With PBEsol, we obtain for GdKO2 (R-3m) (remark: without LO-TO splitting) an ω_max(Γ) of 462 cm-1.
With PBE, we obtain for C2SiW (P-4m2) (remark: without LO-TO splitting) an ω_max(Γ) of 707 cm-1.
Calculations on rock-salt InN (+1.5% [001] uniaxial strain, lateral dimensions fixed) with PBEsol (remark: without LO-TO splitting) yield an ω_max(Γ) of 280 cm-1. When InN (F-43m) is measured, the highest zone-centre phonon is 457 cm⁻¹ (film, Raman scattering).
Calculations on Al2PSb (R3m) (+3.6% shear strain between [1-100] and [11-20]) with PBE (remark: without LO-TO splitting) yield an ω_max(Γ) of 405 cm-1.
Calculations on AlAs3GaIn (P3m1) with PBE (remark: without LO-TO splitting) yield an ω_max(Γ) of 349 cm-1.
Calculations on L10 CuNi (P4/mmm) (biaxially strained by +4.5% in the (100) plane) with PBEsol (remark: without LO-TO splitting) yield an ω_max(Γ) of 248 cm-1.
With PBEsol, we obtain for ZrMoO5 (Pm) (remark: without LO-TO splitting) an ω_max(Γ) of 862 cm-1.
Calculations on Rh2Th (P6_3/mmc) with r2SCAN (remark: without LO-TO splitting) yield an ω_max(Γ) of 146 cm-1.
With PET-OMAD-S (machine-learned potential), we obtain for Ni3Sb (P6_3/mmc) (biaxially strained by +1% in the (0001) plane) (remark: without LO-TO splitting) an ω_max(Γ) of 270 cm-1.
With PBEsol, we obtain for tetragonal BaTiO3 (P4mm) (+5.4% shear strain between [110] and [001]) (remark: without LO-TO splitting) an ω_max(Γ) of 555 cm-1. In the lab, unstrained BaTiO3 (P4mm) shows a highest zone-centre phonon of 515 cm⁻¹ (single crystal, Raman).
Calculations on InSbSe3 (R3m) (biaxially strained by +0.75% in the (0001) plane) with r2SCAN+D3(BJ) (remark: without LO-TO splitting) yield an ω_max(Γ) of 207 cm-1.
With PBE, we obtain for F4InK (I-4m2) (remark: without LO-TO splitting) an ω_max(Γ) of 501 cm-1.
With PBE, we obtain for GeHfO4 (Cmmm) (remark: without LO-TO splitting) an ω_max(Γ) of 763 cm-1.
With PBE+D3(BJ), we obtain for Al4Se3S (P3m1) (remark: without LO-TO splitting) an ω_max(Γ) of 470 cm-1.
With PET-OMat-S (machine-learned potential), we obtain for Si4Ti2VZr (Pmmm) (remark: without LO-TO splitting) an ω_max(Γ) of 399 cm-1.
Calculations on BaClI (F-43m) with PBEsol (remark: without LO-TO splitting) yield an ω_max(Γ) of 109 cm-1.